Calculated properties

| Formula | Space group | System | Method | Result | experiment |
|---|---|---|---|---|---|
| LaAgMo2O8 | I-4 | at 15 GPa | HSE06 hybrid DFT | calculated lowest direct bandgap 3.361 eV | - |
| Mg₂ZnO₃ | I4/mmm | +1.6% uniaxial strain along [001] | r2SCAN meta-GGA | calculated lowest direct bandgap 4.109 eV | - |
| Cs2GeCl2I2 | I4/mmm | on the lattice of Cs2SnCl2I2 | TASK | calculated lowest direct bandgap 2.432 eV | - |
| cubic pyrochlore calcium pyrotantalate | - | -4.5% uniaxial strain along [111] | vdW-DF-cx | calculated lowest direct bandgap 2.134 eV | - |
| MgZn₂O₃ | Immm | - | WC | calculated lowest direct bandgap 2.433 eV | MgZn2O3 (alloy, P63mc): band gap 3.99 eV (film, optical transmission) |
| CsLi₂F₃ | I4/mmm | - | DFT-LDA | calculated lowest direct bandgap 7.184 eV | - |
| Zn₇S₄TeSe₂ | Cm | - | HSE06 hybrid DFT | calculated lowest direct bandgap 1.925 eV | - |
| RbNaTeCl6 | P312 | -1.2% uniaxial strain along [1-100] | DD-RSH-CAM | calculated lowest direct bandgap 5.513 eV | - |
| InGa₃P₃As | R3m | - | DFT (PBEsol) | calculated lowest direct bandgap 0.307 eV | - |
| Na₂La₄Ta₂S₁₁O | P1 | at 6 GPa | HSE06 hybrid DFT | calculated lowest direct bandgap 2.232 eV | - |
| BSe | R-3m | +2% biaxial strain in the (0001) plane, other dimensions held | LMBJ | calculated lowest direct bandgap 3.497 eV | - |
| Al2AsSb | R3m | -0.5% uniaxial strain along [11-20] | HSE06 hybrid DFT | calculated lowest direct bandgap 1.130 eV | - |
| ordered Hg₀.₅Mg₀.₅Se | Pmc2₁ | +3.6% biaxial strain in the (001) plane, other dimensions held | HSE06 hybrid DFT | calculated lowest direct bandgap 1.369 eV; strain energy E_s 23.55 meV/atom; mean in-plane stress (negative in compression) 3.486 GPa | - |
| GaGeTe | C2/m | - | PBE0-1/3 | calculated lowest direct bandgap 1.816 eV | - |
| t-lanthanum niobate | - | +3% uniaxial strain along [001] | DFT-LDA | calculated lowest direct bandgap 4.248 eV | unstrained LaNbO4 (monoclinic fergusonite, C2/c): band gap 4.35 eV (powder, UV-vis diffuse reflectance) |
| Hf3PbO8 | Immm | - | HSE12 | calculated lowest direct bandgap 3.422 eV | - |
| Li₆S₂Se | I4/mmm | +1.5% biaxial strain in the (001) plane, other dimensions held | DFT (PBEsol) | calculated lowest direct bandgap 3.304 eV | - |
| AsNS₂F₆ | C2/m | at 1.5 GPa | rVV10 | calculated lowest direct bandgap 2.207 eV | - |
| CFC-13 | Cmc2₁ | at 4 GPa | HSE06+D3 | calculated lowest direct bandgap 8.811 eV | - |
| bixbyite In2O3 | Ia-3 | -1.2% biaxial strain in the (001) plane | GW (G0W0 from r²SCAN) | calculated lowest direct bandgap 2.079 eV | unstrained In2O3 (bixbyite, Ia-3): band gap 2.9 eV (direct) |
| Ba2IrH5 | I4mm | - | HSE06 hybrid DFT | calculated lowest direct bandgap 0.738 eV | - |
| Li₂SrTe₂ | P-3m1 | - | evGW0@PBEsol | calculated lowest direct bandgap 4.309 eV | - |
| GaAlB₂N₄ | Pm | +1.5% biaxial strain in the (010) plane | DSH | calculated lowest direct bandgap 5.708 eV | - |
| NaZnCl₃ | R-3 | - | HISS | calculated lowest direct bandgap 6.520 eV; modulus of rigidity (Hill average) 11.50 GPa; Young's modulus E in the Hill approximation 30.95 GPa; C11 58.13 GPa; C12 29.89 GPa; C13 20.48 GPa | - |
| CdMg3S2Te2 | Pm | -1.5% biaxial strain in the (001) plane | HSE06 hybrid DFT | calculated lowest direct bandgap 1.805 eV | - |
| InAl₅As₃Bi₃ | P3m1 | - | revM11 | calculated lowest direct bandgap 4.098 eV | - |
| CsKLi2Se2 | P4mm | - | HSE06 hybrid DFT | calculated lowest direct bandgap 3.173 eV; hole conductivity effective mass (directional harmonic mean) 0.919 mₑ | - |
| wolframite-type magnesium tungsten oxide | P2/c | - | HSE06 hybrid DFT | calculated lowest direct bandgap 4.933 eV | band gap 4.06 eV (wolframite, direct, optical absorption) |
| YBS₃ | C2/m | +2.25% biaxial strain in the (001) plane, other dimensions held | DD-RSH-CAM | calculated lowest direct bandgap 2.927 eV | - |
| BaYCuS₃ | Cmcm | +1.12% shear strain between [001] and [010] | HISS | calculated lowest direct bandgap 2.817 eV; strain energy E_s 0.098 meV/atom; τ 0.124 GPa | - |
| MgZn₄Se₂Te₃ | I-4m2 | - | HISS | calculated lowest direct bandgap 2.506 eV | - |
| Cu₄Zn₂Si₂Se₅S₃ | P1 | - | evGW0@PBEsol | calculated lowest direct bandgap 1.808 eV | - |